When Ag₂Mg₂Fe(AsO₄)₃ in C2/c is calculated with r2SCAN+U, the volume is 11.9 Å^3/atom. We ran r2SCAN+rVV10 on MgAl₁₀N₂O₁₉ in C2/m and found that its volume is 9.7 Å^3/atom. When Zr3TaO3NS4 in C2/m is calculated with r²SCAN, the volume is 17.1 Å^3/atom. When BeAlCrO4 in Pnma is calculated with r2SCAN+U, the volume is 8.6 Å^3/atom. When Cs₃Ge in P1 is calculated with r²SCAN, the volume is 84.1 Å^3/atom. When Na₃Au₅S₄ in Ccc2 is calculated with r²SCAN, the volume is 23.0 Å^3/atom. We ran r²SCAN on WFeSi in F-43m and found that its volume is 13.9 Å^3/atom. When Sb₆Te₁₃ in P3̄m1 is calculated with r2SCAN+rVV10, the volume is 33.2 Å^3/atom. We ran optB86b-vdW on Pd2PbBi4 in I4/mmm and found that its volume is 25.5 Å^3/atom. When δ-ZrH₂ in Fm3̄m is calculated with r²SCAN, the volume is 9.2 Å^3/atom. In the lab, ZrH2 (I4/mmm) shows a volume of 9.09 Å³/atom (diffraction). We ran HSEsol on Ba3SnO in P63/mmc and found that its volume is 31.8 Å^3/atom. As measured, Ba3SnO (Pm-3m) has a volume of 32.34 Å³/atom (diffraction). When Tl₂VO₃ in Pm is calculated with r2SCAN+U, the volume is 19.4 Å^3/atom. We ran r2SCAN+U on Cu₂AlRhO₄ in P3̄m1 and found that its volume is 10.8 Å^3/atom. We ran r²SCAN on MgB₂O₄ in I4̄ and found that its volume is 8.3 Å^3/atom. When HgCd₂Ga₂As₂Se₂S in Imm2 is calculated with r²SCAN, the volume is 25.6 Å^3/atom. When Ag₂MgIn₄Te₄Se₄ in P4̄2m is calculated with r2SCAN+D4, the volume is 31.1 Å^3/atom. We ran r2SCAN+U on K₅CuO₄ in P2₁/c and found that its volume is 18.3 Å^3/atom. We ran r2SCAN+rVV10 on HgZn₂Be₇Te₁₀ in C2 and found that its volume is 24.7 Å^3/atom. We ran r²SCAN on delafossite CuGaO2 in R-3m and found that its volume is 10.9 Å^3/atom. When it is measured, the volume is 11.32 Å³/atom (diffraction). When AgZn₇Al₄ in P3̄m1 is calculated with r²SCAN, the volume is 15.2 Å^3/atom. We ran r²SCAN on Ta₂WMo₃ in P4mm and found that its volume is 16.3 Å^3/atom. When Si₂ON₂ in Imm2 is calculated with r²SCAN, the volume is 12.0 Å^3/atom. Experiment gives Si2ON2 (Cmc21) a volume of 11.76 Å³/atom (diffraction). When ScZr₄Si₃ in I4/mcm is calculated with r²SCAN, the volume is 19.2 Å^3/atom. When WBO₃ in R3̄c is calculated with HSE06, the volume is 10.0 Å^3/atom.